First-principles data

luberoite (Pt₅Se₄) by rVV10 → V/N 20 Å^3/atom [lab value: volume 18.35 Å³/atom (diffraction)]
MnP-type NiSi in Pnma by PBE+D3 → V/N 12 Å^3/atom [lab value: volume 12.15 Å³/atom (diffraction)]
hP12-tungsten diboride by HSE06 → V/N 9 Å^3/atom [lab value: volume 8.91 Å³/atom (diffraction)]
orthorhombic K₂O₂ (dipotassium peroxide) in Cmce, No. 64 by rVV10 → V/N 19 Å^3/atom [lab value: volume 19.10 Å³/atom (diffraction)]
orthorhombic dicalcium germanide by r2SCAN+D3 → V/N 27 Å^3/atom [lab value: Ca2Ge (P63mc): volume 31.39 Å³/atom (diffraction)]
fluorite cadmium difluoride in Fm3̄m, No. 225 by vdW-DF2 → V/N 14 Å^3/atom [lab value: volume 13.03 Å³/atom (diffraction)]
orthorhombic ZnErCsTe₃ in Cmcm, No. 63 by HSEsol → V/N 35 Å^3/atom [lab value: volume 35.01 Å³/atom (153 K, diffraction)]
monoclinic NaAsS₂ in P2₁/c, No. 14 by SCAN → V/N 23 Å^3/atom [lab value: volume 23.13 Å³/atom (diffraction)]
beta-cadmium diphosphide by LDA → V/N 22 Å^3/atom [lab value: volume 23.04 Å³/atom (diffraction)]
rhombohedral K₃B₆O₁₀Br in R3m, No. 160 by vdW-DF2 → V/N 14 Å^3/atom [lab value: volume 13.12 Å³/atom (296 K, diffraction)]
α-molybdic oxide in Pnma, No. 62 by r²SCAN → V/N 13 Å^3/atom [lab value: volume 12.69 Å³/atom (diffraction)]
cubic KNbO₃ (potassium metaniobate) in Pm3̄m, No. 221 by vdW-DF3-opt2 → V/N 13 Å^3/atom [lab value: KNbO3 (P4mm): volume 12.98 Å³/atom (diffraction)]
tetragonal Heusler SnFeRh₂ by MACE-MPA-0 (a learned potential that was trained on PBE), at its own relaxed structure and not DFT's → V/N 15 Å^3/atom
chalcopyrite cadmium tin diphosphide in I4̄2d, No. 122 by B3LYP → V/N 27 Å^3/atom
Heusler GaVNi₂ by r2SCAN-L → V/N 12 Å^3/atom [lab value: volume 12.23 Å³/atom (diffraction)]
rock-salt holmium(III) nitride by rVV10 → V/N 15 Å^3/atom [lab value: volume 14.47 Å³/atom (diffraction)]
VMoO5 in P4/n by r2SCAN+U+rVV10 → V/N 13 Å^3/atom [lab value: volume 13.30 Å³/atom (diffraction)]
NaInSe2 in R-3m by r2SCAN+rVV10 → V/N 24 Å^3/atom [lab value: volume 23.79 Å³/atom (diffraction)]
rhombohedral Li₂MoO₄ (lithium orthomolybdate) in R3̄, No. 148 by rVV10 → V/N 14 Å^3/atom [lab value: volume 13.49 Å³/atom (150 K, diffraction)]
SrTa2O6 in Pnma by rev-vdW-DF2 → V/N 13 Å^3/atom [lab value: volume 13.12 Å³/atom (diffraction)]
YInO3 in P63cm by r2SCAN0 → V/N 14 Å^3/atom [lab value: volume 13.86 Å³/atom (diffraction)]
LaSbS2Br2 in P21/c by vdW-DF3-opt2 → V/N 28 Å^3/atom [lab value: volume 28.48 Å³/atom (diffraction)]
MgB4 in Pnma by r2SCAN0 → V/N 9 Å^3/atom [lab value: volume 9.04 Å³/atom (diffraction)]
hcp rhenium in P6₃/mmc, No. 194 by r2SCAN, at 300 K with vibrations → V/N 15 Å^3/atom [lab value: volume 14.71 Å³/atom (diffraction)]
orthorhombic Be₄Si₂O₉H₂ in Cmc2₁, No. 36 by r2SCAN+rVV10 → V/N 9 Å^3/atom [lab value: volume 8.94 Å³/atom (diffraction)]
tetragonal La₅Si₃ in I4/mcm, No. 140 by HSE06 → V/N 28 Å^3/atom [lab value: volume 28.05 Å³/atom (diffraction)]
D88 Zr₅Si₃ by optB88-vdW → V/N 19 Å^3/atom [lab value: volume 18.71 Å³/atom (diffraction)]
tetragonal Cu₂CeSi₂ in I4/mmm, No. 139 by PBE0 → V/N 17 Å^3/atom [lab value: volume 16.59 Å³/atom (198 K, diffraction)]
monoclinic Sm₂O₃ (samarium(III) oxide) in C2/m, No. 12 by MS2 → V/N 15 Å^3/atom [lab value: volume 14.97 Å³/atom (diffraction)]
monoclinic WCl₄ (tungsten(IV) chloride) in C2/m, No. 12 by optB86b-vdW → V/N 23 Å^3/atom
hcp elemental thallium by AM05 → V/N 29 Å^3/atom [lab value: volume 28.57 Å³/atom (297 K, diffraction)]
monoclinic Pr₂Te₄O₁₁ in C2/c, No. 15 by BEEF-vdW → V/N 17 Å^3/atom [lab value: volume 15.30 Å³/atom (diffraction)]